{"compound": "Na₄SnO₃", "space_group": "Cc", "method": "DFT-r2SCAN", "dominant Raman mode frequency [1/cm]": 190, "area percentage of the strongest Raman peak": 10, "Raman scattering efficiency of the most intense mode [×10⁻⁹ per cm per sr]": 67, "total Raman efficiency S_tot [×10⁻⁹ per cm per sr]": 680, "Tr(ε∞)/3": 3.48}
{"compound": "Na₂Ca₃Ta₂O₉", "space_group": "R32", "method": "DFT-r2SCAN", "dominant Raman mode frequency [1/cm]": 832, "area percentage of the strongest Raman peak": 35, "Raman scattering efficiency of the most intense mode [×10⁻⁹ per cm per sr]": 77, "total Raman efficiency S_tot [×10⁻⁹ per cm per sr]": 220, "Tr(ε∞)/3": 3.35}
{"compound": "CaCO₃-IIIb", "method": "DFT-r2SCAN", "dominant Raman mode frequency [1/cm]": 1106, "area percentage of the strongest Raman peak": 22, "Raman scattering efficiency of the most intense mode [×10⁻⁹ per cm per sr]": 33, "total Raman efficiency S_tot [×10⁻⁹ per cm per sr]": 150, "Tr(ε∞)/3": 2.73, "experiment": "CaCO3 (R-3c): electronic permittivity = 2.63 (in the basal plane, infrared reflectance)"}
{"compound": "V₂O₅", "space_group": "C2/m", "method": "r²SCAN+rVV10 and r²SCAN", "dominant Raman mode frequency [1/cm]": 156, "area percentage of the strongest Raman peak": 31, "Raman scattering efficiency of the most intense mode [×10⁻⁹ per cm per sr]": 2200, "total Raman efficiency S_tot [×10⁻⁹ per cm per sr]": 7200, "Tr(ε∞)/3": 5.29, "experiment": "V2O5 (Pmmn): electronic permittivity = 4"}
{"compound": "NiAs-type AlP", "space_group": "P6₃/mmc", "method": "DFT-r2SCAN", "dominant Raman mode frequency [1/cm]": 285}
{"compound": "Sr2P6O17", "space_group": "P21", "method": "DFT-r2SCAN", "dominant Raman mode frequency [1/cm]": 630, "area percentage of the strongest Raman peak": 14, "Raman scattering efficiency of the most intense mode [×10⁻⁹ per cm per sr]": 26, "total Raman efficiency S_tot [×10⁻⁹ per cm per sr]": 190, "Tr(ε∞)/3": 2.51}
{"compound": "Sr₂ZnSnO₅", "space_group": "Cmc2₁", "method": "DFT-r2SCAN", "dominant Raman mode frequency [1/cm]": 554, "area percentage of the strongest Raman peak": 24, "Raman scattering efficiency of the most intense mode [×10⁻⁹ per cm per sr]": 93, "total Raman efficiency S_tot [×10⁻⁹ per cm per sr]": 380, "Tr(ε∞)/3": 3.87}
{"compound": "La3BiO7", "space_group": "Cmcm", "method": "DFT-r2SCAN", "dominant Raman mode frequency [1/cm]": 606, "area percentage of the strongest Raman peak": 52, "Raman scattering efficiency of the most intense mode [×10⁻⁹ per cm per sr]": 1500, "total Raman efficiency S_tot [×10⁻⁹ per cm per sr]": 2900, "Tr(ε∞)/3": 4.59}
{"compound": "HgZnS₂", "space_group": "Pna2₁", "method": "DFT-r2SCAN", "dominant Raman mode frequency [1/cm]": 278, "area percentage of the strongest Raman peak": 30, "Raman scattering efficiency of the most intense mode [×10⁻⁹ per cm per sr]": 670, "total Raman efficiency S_tot [×10⁻⁹ per cm per sr]": 2300, "Tr(ε∞)/3": 6.82}
{"compound": "Lu₅Y₃O₁₂", "space_group": "I2₁2₁2₁", "method": "DFT-r2SCAN", "dominant Raman mode frequency [1/cm]": 389, "area percentage of the strongest Raman peak": 22, "Raman scattering efficiency of the most intense mode [×10⁻⁹ per cm per sr]": 37, "total Raman efficiency S_tot [×10⁻⁹ per cm per sr]": 170, "Tr(ε∞)/3": 3.82}
{"compound": "LiH2AsO4", "space_group": "Pna21", "method": "DFT-r2SCAN", "dominant Raman mode frequency [1/cm]": 819, "area percentage of the strongest Raman peak": 13, "Raman scattering efficiency of the most intense mode [×10⁻⁹ per cm per sr]": 48, "total Raman efficiency S_tot [×10⁻⁹ per cm per sr]": 390, "Tr(ε∞)/3": 2.40}
{"compound": "D03-ordered Fe₃Al", "method": "DFT-r2SCAN", "dominant Raman mode frequency [1/cm]": 182}
{"compound": "Mg6NiO8", "space_group": "Fm-3m", "method": "r²SCAN+U and r²SCAN", "dominant Raman mode frequency [1/cm]": 580, "area percentage of the strongest Raman peak": 50, "Raman scattering efficiency of the most intense mode [×10⁻⁹ per cm per sr]": 460, "total Raman efficiency S_tot [×10⁻⁹ per cm per sr]": 910, "Tr(ε∞)/3": 3.66}
{"compound": "Sr₄As₂O", "space_group": "I4/mmm", "method": "r²SCAN+rVV10 and r²SCAN", "dominant Raman mode frequency [1/cm]": 97, "area percentage of the strongest Raman peak": 50, "Raman scattering efficiency of the most intense mode [×10⁻⁹ per cm per sr]": 260, "total Raman efficiency S_tot [×10⁻⁹ per cm per sr]": 530, "Tr(ε∞)/3": 6.72}
{"compound": "Zn3Ga2Se6", "space_group": "R3", "method": "DFT-r2SCAN", "dominant Raman mode frequency [1/cm]": 126, "area percentage of the strongest Raman peak": 42, "Raman scattering efficiency of the most intense mode [×10⁻⁹ per cm per sr]": 1100, "total Raman efficiency S_tot [×10⁻⁹ per cm per sr]": 2600, "Tr(ε∞)/3": 6.47}
{"compound": "K₃Nb(O₂)₄", "space_group": "I4̄2m", "method": "DFT-r2SCAN", "dominant Raman mode frequency [1/cm]": 911, "area percentage of the strongest Raman peak": 27, "Raman scattering efficiency of the most intense mode [×10⁻⁹ per cm per sr]": 95, "total Raman efficiency S_tot [×10⁻⁹ per cm per sr]": 350, "Tr(ε∞)/3": 2.67}